Computed values

Calculations on cubic NaRa2O6Br [Fm-3m] with PBEsol (remark: without LO-TO splitting) yield a highest phonon wavenumber at q = 0 (without LO–TO splitting) of 627 cm⁻¹.
With PBEsol, we obtain for monoclinic InAl3Sb2As2 [Cm] (remark: without LO-TO splitting) a highest phonon wavenumber at q = 0 (without LO–TO splitting) of 349 cm⁻¹.
With rVV10, we obtain for MgTe [R-3m] (+2% uniaxial strain along [11-20]) (remark: without LO-TO splitting) a highest phonon wavenumber at q = 0 (without LO–TO splitting) of 242 cm⁻¹.
With PET-OMAD-S (machine-learned potential), we obtain for tetragonal TaTe4 [P4/mcc] (+0.8% [001] uniaxial strain) (remark: without LO-TO splitting) a highest phonon wavenumber at q = 0 (without LO–TO splitting) of 184 cm⁻¹.
With PET-OMAD-S (machine-learned potential), we obtain for orthorhombic BiInSb2Se6 [Imm2] (remark: without LO-TO splitting) a highest phonon wavenumber at q = 0 (without LO–TO splitting) of 172 cm⁻¹.
With MACE-MPA-0 (machine-learned potential), we obtain for cubic MnAl [Pm-3m] ((110) in-plane biaxial strain of +0.8%) (remark: without LO-TO splitting) a highest phonon wavenumber at q = 0 (without LO–TO splitting) of 266 cm⁻¹.
Calculations on hexagonal TaAu2 [P6/mmm] with PBEsol (remark: without LO-TO splitting) yield a highest phonon wavenumber at q = 0 (without LO–TO splitting) of 180 cm⁻¹.
Calculations on Cs3RbCu2P2 [Pm] (-1.2% biaxial strain in the (100) plane) with r2SCAN (remark: without LO-TO splitting) yield a highest phonon wavenumber at q = 0 (without LO–TO splitting) of 340 cm⁻¹.
With PBEsol, we obtain for orthorhombic Ga2TaNbO8 [Cmmm] (remark: without LO-TO splitting) a highest phonon wavenumber at q = 0 (without LO–TO splitting) of 810 cm⁻¹.
Calculations on monoclinic MoVC [P2_1/m] with PET-OMat-S (machine-learned potential) (remark: without LO-TO splitting) yield a highest phonon wavenumber at q = 0 (without LO–TO splitting) of 695 cm⁻¹.
Calculations on trigonal CsLiZrF6 [P312] with r2SCAN (remark: without LO-TO splitting) yield a highest phonon wavenumber at q = 0 (without LO–TO splitting) of 576 cm⁻¹.
With optB88-vdW, we obtain for 3R-NbSe2 (remark: without LO-TO splitting) a highest phonon wavenumber at q = 0 (without LO–TO splitting) of 268 cm⁻¹.
Calculations on rhombohedral CdHgTe2 [R3m] with r2SCAN (remark: without LO-TO splitting) yield a highest phonon wavenumber at q = 0 (without LO–TO splitting) of 148 cm⁻¹.
Calculations on orthorhombic SiSSe [Ima2] (external pressure of 6 GPa) with r2SCAN+D3(BJ) (remark: without LO-TO splitting) yield a highest phonon wavenumber at q = 0 (without LO–TO splitting) of 608 cm⁻¹.
Calculations on cubic TaNiSi [F-43m] ((001) in-plane biaxial strain of +2%) with HISS (remark: without LO-TO splitting) yield a highest phonon wavenumber at q = 0 (without LO–TO splitting) of 336 cm⁻¹.
Calculations on Zr3SSe5 [P3m1] (+1% biaxial strain in the (0001) plane) with GFN1-xTB (tight binding) (remark: doubtful: it relaxed to a cell whose proportions differ from the given one's by over 8%; without LO-TO splitting) yield a highest phonon wavenumber at q = 0 (without LO–TO splitting) of 246 cm⁻¹.
With PBEsol, we obtain for orthorhombic WMoO4 [Imm2] (remark: without LO-TO splitting) a highest phonon wavenumber at q = 0 (without LO–TO splitting) of 804 cm⁻¹.
Calculations on rhombohedral Sr4P2BrI [R-3m] with r2SCAN (remark: without LO-TO splitting) yield a highest phonon wavenumber at q = 0 (without LO–TO splitting) of 270 cm⁻¹.
Calculations on triclinic CuAgZnSiSTe3 [P1] ((001) in-plane biaxial strain of +0.8%) with PBEsol (remark: without LO-TO splitting) yield a highest phonon wavenumber at q = 0 (without LO–TO splitting) of 416 cm⁻¹.
With HSE06+D3(BJ), we obtain for monoclinic Sn3S4Se2 [C2/m] (remark: without LO-TO splitting) a highest phonon wavenumber at q = 0 (without LO–TO splitting) of 337 cm⁻¹.
In the lab, ZrGeO4 (I41/a) shows a highest zone-centre phonon of 802 cm⁻¹ (powder, Raman spectroscopy). Calculations on orthorhombic ZrGeO4 [Cmmm] with PBEsol (remark: without LO-TO splitting) yield a highest phonon wavenumber at q = 0 (without LO–TO splitting) of 781 cm⁻¹.
With PBEsol, we obtain for tetragonal CaMg2Hg2 [I4/mmm] (with the lattice vectors of CaMg2Au2) (remark: without LO-TO splitting) a highest phonon wavenumber at q = 0 (without LO–TO splitting) of 308 cm⁻¹.
With r2SCAN, we obtain for cubic Ni2GeO4 [Fd-3m] ((001) in-plane biaxial strain of +1%) (remark: without LO-TO splitting) a highest phonon wavenumber at q = 0 (without LO–TO splitting) of 729 cm⁻¹.
Calculations on GaAl7N8 [Cmmm] (+2% biaxial strain in the (001) plane) with r2SCAN (remark: without LO-TO splitting) yield a highest phonon wavenumber at q = 0 (without LO–TO splitting) of 758 cm⁻¹.
Calculations on monoclinic CsHS3 [P2_1] with PET-OMat-S (machine-learned potential) (remark: without LO-TO splitting) yield a highest phonon wavenumber at q = 0 (without LO–TO splitting) of 1912 cm⁻¹.
Calculations on tetragonal SbSO [I4/mmm] with AM05 (remark: without LO-TO splitting) yield a highest phonon wavenumber at q = 0 (without LO–TO splitting) of 504 cm⁻¹.
Calculations on orthorhombic Sr2CdBi2 [Cmc2_1] (with the lattice vectors of Sr2CdSb2) with PET-MAD-S 1.6 (machine-learned potential) (remark: without LO-TO splitting) yield a highest phonon wavenumber at q = 0 (without LO–TO splitting) of 162 cm⁻¹.
Calculations on tetragonal AgV2Ga4 [I4/mmm] with PBEsol (remark: without LO-TO splitting) yield a highest phonon wavenumber at q = 0 (without LO–TO splitting) of 287 cm⁻¹.
With SevenNet-0 (machine-learned potential), we obtain for orthorhombic Hf2Sn [Cmmm] (remark: without LO-TO splitting) a highest phonon wavenumber at q = 0 (without LO–TO splitting) of 127 cm⁻¹.
Calculations on tetragonal CaCo2SiSb [I4mm] ((001) in-plane biaxial strain of +2.4%) with MACE-MPA-0 (machine-learned potential) (remark: without LO-TO splitting) yield a highest phonon wavenumber at q = 0 (without LO–TO splitting) of 318 cm⁻¹.
With PBEsol, we obtain for tetragonal La2PdGa [P4/mmm] (remark: without LO-TO splitting) a highest phonon wavenumber at q = 0 (without LO–TO splitting) of 118 cm⁻¹.
Calculations on NbCuB [P-62m] with PBEsol (remark: without LO-TO splitting) yield a highest phonon wavenumber at q = 0 (without LO–TO splitting) of 540 cm⁻¹.